Crystal & Space group & System & Method & Result & experimental value \\
\hline
L10 ZnPd & - & - & PBEsol & lattice parameter a 2.867 angstrom; unit cell dimension c 3.342 angstrom; ρ 10.39 g/cm³; mean distance to the closest neighbouring atom 2.627 angstrom & a = 2.899, c = 3.346 Å (diffraction) \\
Ga7Cu3Gd & R-3c, no. 167 & - & PBE+U & lattice parameter a 7.937 angstrom; unit cell dimension c 20.39 angstrom & - \\
Sc3GaN4 & R-3m & - & PBEsol & atomic volume 10.7 Å³ per atom & - \\
MgZn3O4 & Amm2 & -3.6% uniaxial strain along [010], other dimensions held & rigid-ion Morse (force field) & E_strained − E_unstrained 10.63 meV atom⁻¹; uniaxial tensile stress (negative in compression) -8.230 GPa & - \\